With PBE, we obtain for the (001) surface of InTe in Fm-3m (12.3 Å film) a computed energy gap of 0.0 eV. As measured, bulk InTe (I4/mcm) has a band gap of 0.22 eV (polycrystal, optical absorption). With PBEsol, we obtain for the L12 NbZn3(111) surface (4.5 Å thick film) an electronic density of states near the Fermi level (within about 0.2 eV) of 0.886 states/eV per atom. Calculations on the wurtzite indium mononitride(11-20) surface (5.3 Å thick film) with PBEsol yield a mean nearest-neighbor separation of 2.092 Å, a slab thickness between the outermost nuclei of 3.641 Å and a closest atom–atom distance of 2.066 Å. Calculations on a bismuth dopant on a ruthenium site (Bi_Ru) in cubic ruthenium ditelluride (1/8 substitution) with PET-OMat-S (machine-learned potential) yield a ΔE_sub of 2.2 eV. With r2SCAN, we obtain for the (100) surface of Co2NiSi6 in I4/mmm (5.6 Å film) an E_vac − E_F of 5.0 eV. Calculations on a (001) film of SiO2 (about 7 Å thick, with Se for the outermost O) with PBE yield an ionization potential (IP) of 6.4 eV. With PBE, we obtain for substitutional vanadium in fcc cobalt metal (1/27 substitution) (remark: doubtful) an a-axis length of 3.527 Å, an average distance from the impurity site to the 12 nearest atoms of 2.509 Å and a relative change in volume per atom of 0.487 %. Calculations on a zirconium dopant on a niobium site (Zr_Nb) in CHfN2Nb2 in P-3m1 (x_Zr = 25%) with PBEsol yield an electronic density of states near the Fermi level (within about 0.4 eV) of 0.325 states/eV per atom. With PBE+D3(BJ), we obtain for a sheet of PtSTe in P3m1 (4 layers) an electronic density of states near the Fermi level (within about 0.2 eV) of 0.286 states/eV per atom. With PET-OMAD-S (machine-learned potential), we obtain for a two-dimensional crystal of Al4Ga2Se3Te3 a frequency of the highest optical mode at Γ in the computed cell of 425.2 cm-1. With PBE, we obtain for AlIn3S8Sr2 in Pm (remark: doubtful) a direction-averaged hole mass m_h (harmonic mean) of 0.973 m_e. Calculations on a (110)-oriented film of disodium selenide (with a thickness of about 10 Å) with PBEsol yield an ionization potential (IP) of 4.6 eV.